Cs4Cd2SnSi (Amm2) (on the lattice of Cs4Zn2SnSi) was studied in PET-OMat-S (machine-learned potential) (remark: without LO-TO splitting), where its highest-frequency Γ mode without LO–TO splitting equals 286 cm⁻¹.
Sc8SiC5 (I-4) was studied in r²SCAN, where its volume per atom equals 15 Å3/atom.
MgBeGe2As3P (P1) was studied in DD-RSH-CAM, where its calculated electronic band gap equals 1.3 eV.
Within r²SCAN, TaS2F (Imma) is found to have a volume per atom of 23 Å3/atom.
In3AlP2As2 (Cmm2) was studied in r²SCAN, where its lowest zone-centre optic mode frequency (negative when imaginary) equals 60.01 cm⁻¹, its lattice thermal conductivity (κxx + κyy + κzz)/3 at room temperature equals 19.85 W/m-K and its κl,avg (300 K, no isotope scattering) equals 19.90 W/m-K.
K2CaCl4 (C2/m) was studied in DD-RSH-CAM, where its calculated electronic band gap equals 8.8 eV.
Within PET-OMat-S (machine-learned potential), WN (Pnma) is found to have a volume per atom of 10 Å3/atom. Experiment gives WN (P-6m2) a volume of 10.23 Å³/atom (diffraction).
Within LDA (VWN), WNbS2Se2 (P3m1) is found to have a density of states within about 0.2 eV of the Fermi energy of 0.486 states/eV per atom.
BaSnWO6 (P312) was studied in DD-RSH-CAM, where its calculated electronic band gap equals 5.4 eV.
TaRh2Zn (I4/mmm) was studied in LDA, where its density of states within about 0.2 eV of the Fermi energy equals 0.316 states/eV per atom and its Fermi-surface average of vF equals 6.234 10⁵ m/s.
Within r²SCAN, MgZnGeS4 (I-4) (-2.4% axial strain in the [110] direction) is found to have a volume per atom of 22 Å3/atom.
Within PBEsol, ScNbW4 (F-43m) is found to have a volume per atom of 17 Å3/atom.
In2Al2N3Sb (Pm) (+3% (100) biaxial strain, out-of-plane dimension fixed) was studied in r²SCAN, where its calculated electronic band gap equals 0.0 eV.
Within rSCAN, TiSi2C3 (P3m1) ((10-10)-plane biaxial strain: +1%) is found to have a volume per atom of 11 Å3/atom.
Within r²SCAN, Fe2CrCSn (P4/mmm) (-1.5% axial strain in the [001] direction) is found to have an a-axis lattice constant of 3.914 Å, a cell parameter along the c axis of 4.000 Å, a ρ of 7.977 g cm⁻³, an average nearest-neighbor distance of 2.128 Å, a min. Fe–1NN distance of 1.957 Å and a longest Fe bond length in the first coordination shell of 1.957 Å.
GeSi3 (R3m) ((0001)-plane biaxial strain: +1.6%) was studied in HSE06, where its calculated electronic band gap equals 1.0 eV.
RaAuSF (P4/nmm) was studied in HISS, where its electron effective mass equals 0.31 m_0.
Within PET-MAD-S 1.6 (machine-learned potential), Ga3AlBAs5 (R3m) is found to have a lowest zone-centre optic mode frequency (negative when imaginary) of 50.53 cm⁻¹.
Within r²SCAN, LuNbO4 (Cmc21) is found to have a volume per atom of 13 Å3/atom.
LaPd2SbAs (Cmcm) was studied in PBEsol, where its ρ equals 8.783 g cm⁻³, its average nearest-neighbor distance equals 2.699 Å, its a-axis lattice constant equals 6.401 Å, its lattice parameter b equals 10.52 Å, its cell parameter along the c axis equals 6.161 Å and its mean bond length between the Pd site and its 8 nearest neighbours equals 2.839 Å.
Within HSE06, MgHg3SSe2Te (Cm) ((100)-plane biaxial strain: +2.4%) is found to have a calculated electronic band gap of 0.7 eV.
TiZn (P4/mmm) was studied in r²SCAN, where its a-axis lattice constant equals 2.811 Å, its cell parameter along the c axis equals 3.882 Å, its ρ equals 6.129 g cm⁻³, its average nearest-neighbor distance equals 2.778 Å and its average distance d_avg from Ti to the 12 nearest atoms equals 2.789 Å.
HfTaNi6 (P-6m2) was studied in PBEsol+DMFT, where its max. long-lived d moment (PM state) equals 0.043 Bohr magnetons, its max. d-shell μ_inst equals 1.026 Bohr magnetons and its quasiparticle mass enhancement equals 1.229.
Ti5Te (Cmmm) (at 8 GPa) was studied in SG4, where its volume per atom equals 16 Å3/atom.
Within PBEsol, BaMgZnGa2 (I-4m2) is found to have a volume per atom of 23 Å3/atom.
Ag2ZnHfTe4 (I-4) was studied in rev-vdW-DF2, where its calculated direct gap Eg,dir equals 1.257 eV.
Pd2Si3 (P63/mmc) (-1.2% uniaxial strain along [0001]) was studied in HSE06, where its calculated electronic band gap equals 0.0 eV.
Be4CdTe5 (I-4m2) was studied in PBEsol, where its static dielectric constant κ equals 10.
Ba2La2O2SeS2 (C2/m) was studied in TM, where its electron effective mass equals 0.68 m_0.
Cu3Ir4Pb2 (P-3m1) was studied in BLYP (remark: doubtful: it relaxed to a cell whose proportions differ from the given one's by over 8%), where its volume per atom equals 18 Å3/atom.
Within HISS, Ti2PdAl3 (R-3m) is found to have a density of states within about 0.2 eV of the Fermi energy of 0.286 states/eV per atom, a degree of spin polarisation around EF of -30.16 % and a highest spin magnetic moment among all atomic sites of 1.211 Bohr magnetons.
IrRhCdPb (F-43m) was studied in LDA+SOC, where its ΔEf equals 0.2 eV atom⁻¹.